When RbCaCl3 (R3c) is calculated with r2SCAN, the lattice constant a is 7.602 Å and the lattice constant c is 18.20 Å. When Ga substituting for Pt in Zr2PtS6 (P-3m1) (1 in 4) is calculated with r2SCAN+D3(BJ), the lattice constant a is 3.623 Å, the lattice constant c is 16.72 Å, the mean distance from the doped site to its 6 nearest neighbours is 2.477 Å and the change in volume per atom is -0.700 %. When LaSc2NO2 (P-3m1, trigonal) is calculated with r2SCAN, the lattice constant a is 3.238 Å, the lattice constant c is 8.526 Å, the density is 5.895 g/cm³, the mean distance to the nearest neighbour is 2.274 Å and the shortest distance between two atoms is 2.187 Å. We ran PBEsol on an As_S center in uranium oxysulphide (UOS) (P4/nmm, tetragonal) (on 1 of 8 sublattice sites) and found that its lattice constant a is 3.744 Å, its lattice constant c is 6.650 Å, its mean distance from the doped site to its 13 nearest neighbours is 3.042 Å and its change in volume per atom is 0.624 %. We ran HSE06 on RbNaCdO2 (C2/c, monoclinic) and found that its lattice constant a is 7.432 Å, its lattice constant b is 10.12 Å, its lattice constant c is 6.091 Å, its density is 4.638 g/cm³, its mean distance to the nearest neighbour is 2.371 Å and its β of the conventional cell is 127.8 °. We ran r2SCAN+rVV10 on a Co_Pt center in 1T-platinum(IV) sulfide (P-3m1, trigonal) (x_Co = 5.56%) and found that its lattice constant a is 3.550 Å, its lattice constant c is 4.981 Å, its mean distance from the doped site to its 6 nearest neighbours is 2.283 Å and its change in volume per atom is -2.945 %. We ran r2SCAN on an Al_B center in HfV2B6 (P-31m, trigonal) (on 1 of 18 sublattice sites) and found that its lattice constant a is 5.373 Å, its lattice constant c is 3.227 Å, its mean distance from the doped site to its 3 nearest neighbours is 1.981 Å and its change in volume per atom is 4.694 %. When Mo substituting for Nb in Cu3Nb2O8 (P-1) (1 in 4) is calculated with r2SCAN (remark: not the ground state), the lattice constant a is 5.182 Å, the lattice constant b is 5.479 Å, the lattice constant c is 5.994 Å, the mean distance from the doped site to its 6 nearest neighbours is 1.963 Å and the change in volume per atom is -0.748 %. We ran r2SCAN on U4Re7Si6 (Im-3m, cubic) and found that its lattice constant a is 8.215 Å. Experimentally, it has a = 8.224 Å (diffraction). We ran r2SCAN+D3(BJ) on Sb4Te2Se (C2/m, monoclinic) and found that its lattice constant a is 7.336 Å, its lattice constant b is 4.237 Å and its lattice constant c is 27.95 Å. When a Ga_Si center in Ba2Pt5Si (I4mm, tetragonal) (on 1 of 4 sublattice sites) is calculated with r2SCAN, the lattice constant a is 5.879 Å, the lattice constant c is 10.64 Å, the mean distance from the doped site to its 5 nearest neighbours is 2.496 Å and the change in volume per atom is 0.972 %. When a Sc_Ti center (site 1 of 3) in Ti5RhPd4 (P4/mmm, tetragonal) (on 1 of 20 sublattice sites) is calculated with r2SCAN, the lattice constant a is 2.862 Å, the lattice constant c is 18.73 Å, the mean distance from the doped site to its 12 nearest neighbours is 2.827 Å and the change in volume per atom is 0.765 %.